Simulation summary

Task: estimate the LDA (VWN) result for a 2D slab of α-OSn (1 layer).
Answer: calculated electronic band gap 2.94 eV
In the lab, OSn (P4/nmm) shows an optical gap of 4.2 eV (nanostructure, 1 layer, electron energy-loss onset).

Task: estimate the LDA result for BaHSiTl(11-20) surface (P3m1) (11.3 Å film).
Answer: calculated electronic band gap 0.30 eV

Task: estimate the HSEsol result for a 2D slab of PtS2Se2Sn.
Answer: calculated electronic band gap 1.53 eV

Q: What does HSE06@PBE give for rock-salt MgS(001) surface (12.9 Å film)?
A: The calculated electronic band gap is 3.83 eV.